DFT results

| Compound | Symmetry | Case | measured | Functional | Volume per atom [Å3/atom] |
|---|---|---|---|---|---|
| Al$_5$P$_3$As$_2$ | R3m | -1% uniaxial strain along [0001] | - | GFN1-xTB (tight binding) | 21.4 |
| In2PAs | P3m1 | - | - | GFN1-xTB (tight binding) | 27.2 |
| TaNbGe$_2$Si$_4$ | Pmmm | at 2.5 GPa | - | DFT (PBEsol) | 15.6 |
| face-centered cubic cobalt metal | - | - | volume = 11.13 Å³/atom (291 K, diffraction) | DFT (PBE) | 11.0 |
| NiSiC | F$\bar{4}$3m | - | - | BLYP | 11.6 |
| TiNbN$_2$ | P$\bar{6}$m2 | - | - | optB88-vdW | 10.5 |
| NbAg | Pmma | - | - | PET-OMAD-S (machine-learned potential) | 17.0 |
| NiCu$_2$Zn | P4/mmm | at 12 GPa | NiCu2Zn (P4/mmm) at ambient pressure: volume = 12.01 Å³/atom (diffraction) | PET-OMAD-S (machine-learned potential) | 10.7 |